Cs5CuO2Te [P4/mmm], Zn substituting for Cu, 1 in 4 / r²SCAN+D3(BJ)-ATM (remark: doubtful: the moment doesn't fit the electron count, so bands are partly filled on this k-mesh) / calculated largest energy gap near the Fermi level 0.612 eV / calculated E_gap (HOMO-LUMO) 0.000 eV
tetragonal germania, vanadium atom occupying a Ge lattice site, substituted fraction x = 1/8 / DFT-HSE06 / calculated largest energy gap near the Fermi level 3.309 eV / calculated E_gap (HOMO-LUMO) 3.309 eV / net spin magnetization integrated over the cell 1 μB / highest spin magnetic moment among all atomic sites 0.869 μB; vs observed: undoped GeO2 (rutile, P42/mnm): band gap = 4.68 eV (10 K, optical absorption)
SiSn [Pmm2], C substituting for Sn (site 4 of 6), 8.33% C / DFT-HSE06 / calculated largest energy gap near the Fermi level 0.354 eV / calculated E_gap (HOMO-LUMO) 0.354 eV
LaTaO4 [Cmc21], Rh substituting for Ta, 12.5% Rh / DFT-HSE06 / calculated largest energy gap near the Fermi level 2.139 eV / calculated E_gap (HOMO-LUMO) 2.139 eV / net spin magnetization integrated over the cell 2 μB / highest spin magnetic moment among all atomic sites 0.940 μB
Ba2ScSbO6 [#225], S atom occupying an O lattice site (SO), substituted fraction x = 1/24 / DFT-r2SCAN / calculated largest energy gap near the Fermi level 3.449 eV / calculated E_gap (HOMO-LUMO) 3.449 eV; vs observed: undoped Ba2ScSbO6 (Fm-3m): band gap = 4.2 eV (powder, diffuse reflectance)
Y3Sc4InN8 [#160], neutral N-site vacancy (VN) (site 4 of 8), 48-atom supercell / DFT-HSE06 / calculated largest energy gap near the Fermi level 0.903 eV / calculated E_gap (HOMO-LUMO) 0.000 eV
Cd3Zn5S6Te2 [#156] / DFT-PBEsol / calculated largest energy gap near the Fermi level 0.244 eV / calculated E_gap (HOMO-LUMO) 0.244 eV
orthorhombic perovskite scandium aluminate, Rh atom occupying a Sc lattice site (RhSc), substituted fraction x = 1/8 / HISS / calculated largest energy gap near the Fermi level 5.165 eV / calculated E_gap (HOMO-LUMO) 5.165 eV
tantala [#65] / HISS / calculated largest energy gap near the Fermi level 4.460 eV / calculated E_gap (HOMO-LUMO) 4.460 eV; vs observed: Ta2O5 (phase not stated): band gap = 4.1 eV (approximate value)
strontium fluoroberyllate [#14], Al atom occupying a Be lattice site (AlBe), substituted fraction x = 1/8 / HSEsol / calculated largest energy gap near the Fermi level 6.361 eV / calculated E_gap (HOMO-LUMO) 2.414 eV / net spin magnetization integrated over the cell 1 μB / highest spin magnetic moment among all atomic sites 0.089 μB
zirconium germanate [#15], Sc atom occupying a Zr lattice site (ScZr), substituted fraction x = 1/4 / DFT-HSE06 (remark: doubtful: a hybrid seldom loses a moment, so this one has probably kept a false state from its start) / calculated largest energy gap near the Fermi level 5.598 eV / calculated E_gap (HOMO-LUMO) 0.000 eV / net spin magnetization integrated over the cell 0.000 μB / highest spin magnetic moment among all atomic sites 0.000 μB
MgHgSeTe [Pmm2], Br substituting for Te, 1 in 8 / DFT-HSE06 / calculated largest energy gap near the Fermi level 0.979 eV / calculated E_gap (HOMO-LUMO) 0.000 eV